First-principles data

AlSc<sub>3</sub>O<sub>6</sub> [Cm, #8], lattice parameters set to Ga<sub>3</sub>AlO<sub>6</sub> values; DFT-PBE; hole effective mass (harmonic mean over directions): 1.892 mₑ
Ga<sub>6</sub>PAs<sub>3</sub>Sb<sub>2</sub> [Pmm2, #25]; PET-MAD-S 1.6+D3(BJ) (machine-learned potential); atomic volume: 24 A^3/atom
TaSiC<sub>2</sub> [P3m1, #156]; DFT (LDA); atomic volume: 12 A^3/atom
silicon(IV) oxide [I4<sub>1</sub>/amd, #141], -1.6% strain applied along the [100] axis; DFT-PBE (remark: without LO-TO splitting); highest Γ-point phonon frequency: 948 cm⁻¹ [experiment: unstrained SiO2 (P42/mnm): highest zone-centre phonon = 966.2 cm⁻¹ (Raman)]